Q: What does PET-OMAD-S (machine-learned potential) give for cubic LiAlGe in F-43m, No. 216 (remark: without LO-TO splitting)?
A: The top zone-centre optical mode is 332 cm-1.

Task: estimate the r2SCAN+D3(BJ)-ATM result for Sr2ZrTiO6 in C2/m (remark: without LO-TO splitting).
Answer: top zone-centre optical mode 824 cm-1

Q: What does DFT-PBEsol give for tetragonal Sc2AgIn in P4/mmm, No. 123 (at 1 GPa) (remark: doubtful; without LO-TO splitting)?
A: The top zone-centre optical mode is 222 cm-1.

Task: estimate the PET-OMat-S+D3(BJ) (machine-learned potential) result for tetragonal ordered In0.2Ga0.8As in I-4m2, No. 119 (remark: without LO-TO splitting).
Answer: top zone-centre optical mode 269 cm-1

Task: estimate the DFT-r2SCAN result for orthorhombic Co2N in Pnnm, No. 58 (+1.8% shear strain between [010] and [100]) (remark: without LO-TO splitting).
Answer: top zone-centre optical mode 636 cm-1

Q: What does SG4 give for trigonal Pd2Mg3 in P-3m1, No. 164 (remark: without LO-TO splitting)?
A: The top zone-centre optical mode is 292 cm-1.

Task: estimate the DFT-PBEsol result for tetragonal ordered Ta0.5Nb0.5Mo3 in P4/mmm, No. 123 (+2% biaxial strain in the (100) plane, other dimensions held) (remark: without LO-TO splitting).
Answer: top zone-centre optical mode 243 cm-1

Task: estimate the MACE-MPA-0 (machine-learned potential) result for tetragonal Ag4Se3 in I41/amd, No. 141 (remark: without LO-TO splitting).
Answer: top zone-centre optical mode 238 cm-1

Q: What does DFT-PBEsol give for trigonal Zr3C2N in P-3m1, No. 164 (remark: without LO-TO splitting)?
A: The top zone-centre optical mode is 628 cm-1.

Task: estimate the DFT-r2SCAN result for orthorhombic Li3PSe4 in Pmn21, No. 31 (at 3 GPa) (remark: without LO-TO splitting).
Answer: top zone-centre optical mode 467 cm-1

Q: What does DFT-PBEsol give for rhombohedral Al4C3 in R-3m, No. 166 (-0.5% uniaxial strain along [1-100]) (remark: without LO-TO splitting)?
A: The top zone-centre optical mode is 859 cm-1.
In experiments on Al4C3 (R-3m), the highest zone-centre phonon is 864 cm⁻¹ (the highest of six Raman-active modes, at room temperature, by Raman spectroscopy, on a powder).

Q: What does SevenNet-l3i5 (machine-learned potential) give for hexagonal ZrNbAs2 in P63mc, No. 186 (remark: without LO-TO splitting)?
A: The top zone-centre optical mode is 261 cm-1.